Computed values

B19 AuCd [Pmma] by r2SCAN => D(E) averaged from about 0.4 eV below to about 0.4 eV above E_F 0.263 states/eV per atom
Nb2HfCN2 [I4/mmm] by PBEsol => density 10.18 g/cm³, nearest-neighbor distance averaged over all atoms 2.209 Å, unit-cell parameter a 3.152 Å, lattice constant c 13.28 Å, average nearest-neighbor distance at the 6-coordinate Nb site 2.224 Å
CaAl2Si2-type BaMg2As2 [P-3m1] by LDA => shear modulus (VRH average) 37.03 GPa, E_VRH 89.96 GPa, C11 98.57 GPa, C12 29.21 GPa, C13 29.88 GPa
NbTa2C3 [P-3m1] by PBEsol => C33 579.3 GPa, C44 269.3 GPa, orientationally averaged unscreened plasma frequency 7.541 eV, intraband plasma frequency ω_p (E ∥ ab) 7.576 eV, Drude ħω_p (c-axis component) 7.470 eV, ⟨ρλ⟩ (orientational average) 7.426 10⁻¹⁶ Ω m²
ZnSiN2 [P3m1], -1% biaxial strain in the (10-10) plane by PBEsol => CBM effective mass 0.25 m_e
W2Mo [P-3m1] by PBE => calculated energy gap 0.00 eV
B2NP [Amm2], -4.5% uniaxial strain along [100] by PBE+D3(BJ) => longest P–neighbour distance in the first coordination sphere 2.015 Å, mean transverse normal strain 0.663 %
β-NaN3, at 7.5 GPa by PBEsol => calculated energy gap 3.59 eV
tetragonal TiH2 by WC => D(E) averaged from about 0.4 eV below to about 0.4 eV above E_F 0.390 states/eV per atom
SnGe [F-43m] by PET-OMAD-S (machine-learned potential) => mean atomic volume 28.5 Å3/atom
TiHfCN [P4/mmm] by PBEsol => ⟨ρλ⟩ (orientational average) 10.17 10⁻¹⁶ Ω m², ρλ perpendicular to the c-axis 10.50 10⁻¹⁶ Ω m², ρ_0λ along c 9.565 10⁻¹⁶ Ω m², Poisson's ratio (Hill) 0.204, longitudinal sound speed in the polycrystalline material 7.449 km/s, polycrystalline transverse sound velocity 4.541 km/s; vs observed: TiHfCN (alloy, Fm-3m): Poisson's ratio 0.21 (sound velocity)
bcc V by PBE => mean atomic volume 13.5 Å3/atom; vs observed: volume 13.83 Å³/atom (diffraction)